First-principles data

SevenNet-l3i5 (machine-learned potential) gives K6OTe2 [Fm-3m] an average volume per atom of 34.3 A^3/atom.
PET-OMat-S (machine-learned potential) predicts that YAuAgAl [F-43m] has an average volume per atom of 19.8 A^3/atom.
AM05 gives rutile MgF2 [P4_2/mnm] an average volume per atom of 11.2 A^3/atom. Experimentally, it has a volume of 10.88 Å³/atom (diffraction).
PET-MAD-S 1.6 (machine-learned potential) gives BaIr2As2 [I4/mmm] an average volume per atom of 21.4 A^3/atom.
vdW-DF2 gives Rb2Cs2OBr2 [I4/mmm] an average volume per atom of 43.4 A^3/atom.
HSE06 hybrid DFT predicts that ordered Hf0.5Zr1.5Ag [P4mm] has an average volume per atom of 21.3 A^3/atom.
GFN1-xTB (tight binding) predicts that Si5C3Ge2 [I-4m2] (+0.8% biaxial strain in the (001) plane) has an average volume per atom of 15.3 A^3/atom.
vdW-DF-cx gives CaPtAl [P-62m] an average volume per atom of 19.4 A^3/atom. When CaPtAl (Pnma) is measured, the volume is 19.82 Å³/atom (293 K, diffraction).
DFT (PBEsol) predicts that Sr2Ru4Ge2AsP [Amm2] (-1% biaxial strain in the (100) plane) has an average volume per atom of 18.0 A^3/atom.
DFT (PBEsol) predicts that Ag4Au2TaNbS8 [P-4m2] (-1% biaxial strain in the (001) plane) has an average volume per atom of 25.4 A^3/atom.
HSE06 hybrid DFT predicts that Hf2CoSn3 [Cmmm] has an average volume per atom of 23.0 A^3/atom.
DFT (PBEsol) predicts that MgHg3S4 [I-42m] has an average volume per atom of 24.6 A^3/atom.
HSE06 hybrid DFT gives Hg3Ag [Cmmm] an average volume per atom of 22.5 A^3/atom.
PET-OMat-S (machine-learned potential) predicts that MgZn5S4Se2 [P3m1] has an average volume per atom of 21.8 A^3/atom.
HISS gives BaAu2InS4 [I222] an average volume per atom of 24.6 A^3/atom.
HSE06 hybrid DFT predicts that MgO [P3m1] has an average volume per atom of 11.8 A^3/atom. Experimentally, MgO (Fm-3m) has a volume of 9.35 Å³/atom (300 K, diffraction).
r2SCAN meta-GGA gives Ca2MnTeO6 [Fm-3m] (remark: not the ground state) an average volume per atom of 12.5 A^3/atom.
DFT-LDA gives Heusler TaRu2Al an average volume per atom of 14.0 A^3/atom.
HISS+SOC gives InGa2B2As5 [R3m] (at 3 GPa) an average volume per atom of 19.1 A^3/atom.
r2SCAN meta-GGA gives MgSiSe3 [R-3] an average volume per atom of 21.3 A^3/atom.
DFT (PBEsol) gives CsCl-type TlY [Pm-3m] an average volume per atom of 26.1 A^3/atom. In the lab, it shows a volume of 26.39 Å³/atom (diffraction).
HSE06 hybrid DFT predicts that C15 NbCr2 (+1.5% biaxial strain in the (001) plane) has an average volume per atom of 13.5 A^3/atom. Measurements on unstrained NbCr2 (Fd-3m) find a volume of 14.13 Å³/atom (diffraction).
DFT-LDA gives ScRh2Cu [P4/mmm] an average volume per atom of 13.7 A^3/atom.
DFT (PBEsol) predicts that Ga2Al2N3P [P3m1] (+1.6% uniaxial strain along [1-100]) has an average volume per atom of 12.9 A^3/atom.
r2SCAN meta-GGA predicts that Cs2CaCl2I2 [I4/mmm] (-1.5% uniaxial strain along [100]) has an average volume per atom of 40.8 A^3/atom.
rVV10 predicts that In2Al2NP3 [Pmm2] has an average volume per atom of 20.6 A^3/atom.
optB88-vdW gives 1T-SiTe2 [P-3m1] (+1% uniaxial strain along [11-20]) an average volume per atom of 29.4 A^3/atom.
r2SCAN meta-GGA predicts that Ca3In2Al [Cmmm] has an average volume per atom of 27.4 A^3/atom.
r2SCAN meta-GGA predicts that MnFe2Si [Fm-3m] (+1.5% uniaxial strain along [001]) has an average volume per atom of 10.7 A^3/atom. Experimentally, unstrained MnFe2Si (Fm-3m) has a volume of 10.92 Å³/atom (diffraction).
r2SCAN+rVV10 predicts that HfNi2Si2 [I4/mmm] (at 5 GPa) has an average volume per atom of 12.9 A^3/atom.
HSE06 hybrid DFT predicts that VRh [P2/m] (+1% biaxial strain in the (001) plane) has an average volume per atom of 13.3 A^3/atom. When unstrained VRh (P4/mmm) is measured, the volume is 13.58 Å³/atom (diffraction).
TM predicts that Ta4CO3 [Pm-3m] has an average volume per atom of 11.1 A^3/atom.